DFT results

Au₂GaZn (P6₃/mmc, hexagonal) was studied in WC (remark: doubtful: it includes the strain energy of another functional's geometry), where its formation energy equals -0.15 eV per atom.
Within PBEsol+D3(BJ), Mg3LiCu2 (P4/mmm) (remark: doubtful: it includes the strain energy of another functional's geometry) is found to have a formation energy of -0.05 eV per atom.
PtCu2Al (P4/mmm) was studied in GGA-PBEsol, where its volume equals 12.9 Å³ per atom.
Within r²SCAN, CuY (Cmcm, orthorhombic) is found to have a density of states within about 0.2 eV of the Fermi level of 0.780 states/eV per atom, a mean Fermi velocity of 3.426 10⁵ m/s, a shear modulus (Hill average) of 15.45 GPa, a Young's modulus (Hill average) of 43.19 GPa, a Poisson's ratio (Hill average) of 0.398 and a longitudinal speed of sound in a polycrystal of 3.932 km/s. Experimentally, CuY (Pm-3m) has a Poisson's ratio of 0.3 (from measured elastic constants).